Calculated properties

r2SCAN gives AlInTe₂(011̄8) (space group R3m) (remark: may be polar) a surface energy γ of 0.32 J/m^2.
PBEsol predicts that BaTc2B2 (space group I4/mmm) has a bulk elastic modulus of 89 GPa.
r2SCAN, for the best-conducting or the mean polarisation predicts that Ti₃MgN₄ (space group I4/mmm) (remark: above a zero of ε1 at 1.89 eV that is too damped to count) has a first plasmon energy Ep (best-conducting or mean polarisation) of 12.05 eV.
r2SCAN gives Ti₃Li₂Sb₃ (space group P6₃/mcm) an atomic volume of 19.1 Å³ per atom.
r2SCAN, with independent particles predicts that Zn₄YCa (space group Immm) has an extinction coefficient k of the film at 193 nm of 1.80 and a Re(ñ) of the film at 193 nm of 1.05.
r2SCAN gives Y₂S₃(4 0 5̄) (space group C2/m) a surface energy γ of 0.55 J/m^2.
GW (G₀W₀@r2SCAN) gives CuAlSi2As4 (space group I-4) (start: r²SCAN) a theoretical bandgap energy of 1.43 eV.
r2SCAN, harmonic gives BeB₂O₄ (space group Pc) a r2SCAN wavenumber of the lowest Γ-point optical phonon (negative when imaginary) of 322 cm⁻¹, a highest Γ-point phonon frequency without LO-TO splitting (r2SCAN) of 1137 cm⁻¹, a lowest r2SCAN vibrational frequency among modes that double the unit cell (negative for an imaginary mode) of 195 cm⁻¹, a highest r2SCAN phonon frequency of 1274 cm⁻¹, an average phonon frequency (r2SCAN) of 704 cm⁻¹ and an ω_upper/ω_lower of the lowest phonon gap (r2SCAN, 1 if none) of 1.
r2SCAN predicts that Y₃C₂ (space group P3̄m1) has a r2SCAN square-wire resistivity ρ (w = 8 nm, T = 300 K, any SOC correction included) of 53.9 μΩ cm, a r2SCAN Drude scattering time τ of electrons at 300 K, including any SOC correction of 28.1 fs, a phonon contribution to the electrical resistivity at 77 K (Ziman formula) of 4.71 μΩ cm, an ωp (r2SCAN + SOC correction, if any) of 2.03 eV, a temperature coefficient of the phonon-limited resistivity at 300 K (r2SCAN, with any spin-orbit correction) of 0.408 % per K and a ratio of worst-direction to best-direction resistivity in r2SCAN, after any SOC correction of 10.02.
r2SCAN+rVV10 predicts that PdBiY₄Se₃ (space group R3m) has a mean interband contribution to Im ε between 800 and 2500 nm of 26.6, a mean absorption cross section per unit volume of a small sphere in water at wavelengths from 700 to 1350 nm of 12.1 μm² per μm³ and a mean absorption cross section per unit volume of a small sphere in water at wavelengths from 400 to 700 nm of 24.6 μm² per μm³.
r2SCAN+U predicts that Ni₁₄GdO₁₆ (space group P4/mmm) has a net spin moment of 0.19 μB per atom.
r2SCAN+rVV10 predicts that VTe₂ (space group C2/m) (remark: the magnetic order is undecided) has a net spin moment of 0.44 μB per atom.
r2SCAN gives chalcopyrite MgSiN2 (space group I-42d) a maximum thickness-extensional electromechanical coupling k_t² of 2.4 %, a piezoelectric charge coefficient d33 along the direction of its maximum of 3.1 pC/N, a piezoelectric coefficient e33 along the direction of its maximum of 0.87 C/m², a highest e31,f of a substrate-clamped film of 1.24 C/m², a highest longitudinal piezoelectric g constant of 38.3 mV m/N and a (e31,f²/ε)_max of 17.5 GPa.
HSE06 predicts that Al₂MnSb₂Te (space group P3m1) has a theoretical bandgap energy of 1.86 eV.
Boltzmann equation in the hybrid HSE06 predicts that IrPS (space group P2₁3) (temperature: 300) has an average lattice thermal conductivity at 300 K from the Boltzmann transport equation (HSE06) of 69.74 W/(m·K), a HSE06 Boltzmann-transport lattice thermal conductivity κl along the poorest-conducting direction at 300 K of 69.74 W/(m·K), a lattice thermal conductivity anisotropy ratio κ_max/κ_min at 300 K (BTE, HSE06) of 1.00, a HSE06 mean relative line width of the phonon modes at 300 K from the Peierls-Boltzmann equation of 0.13 % and a HSE06 BTE fraction of phonon thermal conductivity arising from intermode tunneling at 300 K of 0.08 %.
r2SCAN+U with the gap of HSE06, with independent particles predicts that Cu2V2O7 (space group P21/c) (gap: HSE06, wavelength: 193, period: 100, width: 30, height: 150) has a Re(ñ) of the film at 193 nm of 2.45 and an extinction coefficient k of the film at 193 nm of 1.30.
Experiment gives TeO2 (phase not stated) a refractive index of 2.279 (linear index). Experiment gives TeO2 (tellurite, Pbca) a size of the birefringence of 0.35 (single crystal, at 671 nm). HSE06 with independent particles, at long wavelengths predicts that TeO₂ (space group Pbcn) (wavelength: 193) has an independent-particle refractive index n(λ → ∞) from the HSE06 band structure of 1.97 and a Δn(ω→0) (IPA on HSE06 bands) of 0.277.
Experimentally, Tm2O3 (Ia-3) has a volume of 14.43 Å³/atom (diffraction). HSE06 gives Tm₂O₃ (space group R3̄c) an atomic volume of 13.7 Å³ per atom.
AMSET without the carriers' screening of phonons (r2SCAN's bands fitted to HSE06's, with spin-orbit coupling) gives SnAgCu₂P₇ (space group P2₁) an electron drift mobility μ computed using AMSET at a carrier density of 10¹⁹ cm⁻³ and 600 K of 131 cm2/V·s.
r2SCAN predicts that Co₂₀VTa₂B₆ (space group Fm3̄m) has a G of 117 GPa and an elastic modulus of 298 GPa.
PBEsol predicts that Nb₃ZrN₃ (space group Pm3̄m) has a G of 166 GPa and an elastic modulus of 419 GPa.
HSE06 predicts that SrCs₃SiS₄Br (space group P2₁/c) has a theoretical direct band gap of 4.01 eV and a theoretical electronic band gap Eg with SOC included of 3.98 eV.
r2SCAN+U gives W₃Zn₂O₈ (space group R3̄m) a net spin moment of 0.00 μB per atom.
r2SCAN predicts that V₃TiGe₂Si₆ (space group C222) has an atomic volume of 13.4 Å³ per atom.
r2SCAN+rVV10 gives Ga₄AuAg₃Te₈ (space group P222₁) a ρ of 6.30 g cm⁻³, an energy above the convex hull of competing phases of 10 meV atom⁻¹ and a cohesive energy (E_coh) of 3.12 eV per atom.
r2SCAN+rVV10 predicts that SnRb₄CsP₃ (space group P2₁/c) has a ρ of 3.75 g cm⁻³ and a cohesive energy (E_coh) of 2.50 eV per atom.
In experiments on Zr (P63/mmc), the density is 6.5 g/cm³ (α). r2SCAN+D4 gives alpha-Zr a ρ of 6.47 g cm⁻³, an energy above the convex hull of competing phases of 13 meV atom⁻¹ and a density of states at the Fermi level of 0.76 per eV per atom.
r2SCAN gives TlBiHf₂B₄O₁₂ (space group P1̄) a net spin moment of 0.00 μB per atom.
r2SCAN gives RhLi₃ (space group Pnma) a G of 15 GPa and an elastic modulus of 39 GPa.
When ZnO (wurtzite, P63mc) is measured, the thermal conductivity is 60 W/(m K) (300 K). Boltzmann equation in r2SCAN predicts that ZnO (space group F-43m) (temperature: 300) has a directionally averaged lattice contribution to the thermal conductivity at 300 K (DFT, r2SCAN) of 53.0 W/(m·K), a minimum principal component of κph(300 K) from the BTE at the r²SCAN level of 53.00 W/(m·K), a κL,max/κL,min at 300 K (r2SCAN, BTE) of 1.00, an average phonon linewidth-to-frequency ratio at 300 K from the Boltzmann transport equation with r2SCAN of 0.72 % and an off-diagonal fraction κOD/κL at 300 K (BTE, r2SCAN) of 0.50 %.
r2SCAN gives Pd₆Ti₃CaSr₂Sb₆ (space group P3m1) a net spin moment of 0.00 μB per atom.
r2SCAN+U predicts that V₆Mg₄Ca₅O₂₄ (space group I4₁22) (temperature: 300) has a maximum directional κL at 300 K from the r2SCAN+U phonon Boltzmann transport equation of 3.30 W/(m·K), an orientation-averaged κph at 300 K with all elements monoisotopic (Boltzmann transport, r2SCAN with a Hubbard U correction) of 3.13 W/(m·K), a relative weight of four-phonon processes in the scattering of heat-conducting phonons at 300 K (r2SCAN+U Boltzmann transport) of 4.1 %, a mean free path at which the normalized cumulative κph reaches 0.5 at 300 K in r²SCAN+U BTE calculations of 30.6 nm, a κL along a at 300 K (BTE, r2SCAN+U) of 3.30 W/(m·K) and a b-axis lattice thermal conductivity κl at T = 300 K from Boltzmann transport theory at the r²SCAN+U level of 3.30 W/(m·K).